* SrPtSeO$_{6}$ in P312, lattice fixed to that of SrPtWO$_{6}$: r2SCAN+D3(BJ)-ATM computed smallest direct gap 2.217 eV
* Mg$_{2}$Cd$_{3}$ZnSe$_{6}$ in P$\bar{4}$m2: PBEsol computed smallest direct gap 1.152 eV
* GaAl$_{2}$N$_{3}$ in P6$_{3}$mc, 16 GPa: M11-L computed smallest direct gap 4.259 eV; vs observed: GaAl2N3 (alloy, P63mc): band gap 4.87 eV (film, optical transmittance and reflectance)
* Sc3AsS2Se4 in Cm, +2.25% uniaxial strain along [010]: HSE03 computed smallest direct gap 1.491 eV